Computed values

Compound & Symmetry & System & lab value & Method & Result \\
\hline
LiVF6 & C2/m & neutral He interstitial, 32-atom cell & - & HSEsol & calculated widest gap near the Fermi level 4.889 eV; calculated gap between filled and empty levels 4.889 eV \\
ferroelectric orthorhombic ZrO$_{2}$ & - & titanium replacing zirconium ($\mathrm{Ti_{Zr}}$), substitution level 1/16 & undoped ZrO2 (phase not stated): band gap = 5.8 eV & HSE06 & calculated widest gap near the Fermi level 4.853 eV; calculated gap between filled and empty levels 4.853 eV \\
Ga6PAs2Sb3 & P3m1 & neutral Sb-on-As antisite (site 1 of 2), 36-atom cell & - & HISS & calculated widest gap near the Fermi level 0.333 eV; calculated gap between filled and empty levels 0.333 eV \\
CsGdZnTe$_{3}$ & Cmcm & iodine replacing tellurium ($\mathrm{I_{Te}}$) (4-fold site), substitution level 1/18 & undoped CsGdZnTe3 (Cmcm): band gap = 2.13 eV (single crystal, single-crystal optical absorption) & PBE0 & calculated widest gap near the Fermi level 1.892 eV; net spin moment of the cell 43 μB; largest spin moment on one atom 6.921 μB \\
La$_{2}$PbCl$_{2}$ & P-3m1 & - & - & HSE06+D3(BJ) & calculated widest gap near the Fermi level 0.717 eV; calculated gap between filled and empty levels 0.717 eV \\
K$_{4}$BeAs$_{2}$ & R-3m & selenium replacing arsenic ($\mathrm{Se_{As}}$), substitution level 1/8 & - & HSE06 & calculated widest gap near the Fermi level 1.199 eV; calculated gap between filled and empty levels 0.000 eV \\
K$_{2}$NaInAs$_{2}$ & C2/c & neutral interstitial sodium ($\mathrm{Na_{i}}$), 24-atom simulation cell & - & HSE06 & calculated widest gap near the Fermi level 1.071 eV; calculated gap between filled and empty levels 0.000 eV \\
KTl$_{4}$Br$_{5}$ & Immm & chlorine replacing bromine ($\mathrm{Cl_{Br}}$) (site 1 of 3), substitution level 1/15 & - & HSE06 & calculated widest gap near the Fermi level 3.256 eV; calculated gap between filled and empty levels 3.256 eV \\
K$_{2}$Ag$_{2}$GeS$_{4}$ & Fddd & - & - & HSE06 & calculated widest gap near the Fermi level 2.898 eV; calculated gap between filled and empty levels 2.898 eV \\
Ca$_{3}$MoO$_{6}$ & R-3 & - & - & r2SCAN+D3(BJ) & calculated widest gap near the Fermi level 3.007 eV; calculated gap between filled and empty levels 3.007 eV \\
Cd3SSe2 & P3m1 & - & - & HSE06@PBE & calculated widest gap near the Fermi level 1.455 eV; calculated gap between filled and empty levels 1.455 eV \\
4H-SiC & P6$_{3}$mc & lithium replacing silicon ($\mathrm{Li_{Si}}$) (site 1 of 2), substitution level 1/16 & undoped SiC (4H, P63mc): band gap = 3.1 eV (298 K) & DD-RSH-CAM & calculated widest gap near the Fermi level 1.543 eV; calculated gap between filled and empty levels 0.000 eV \\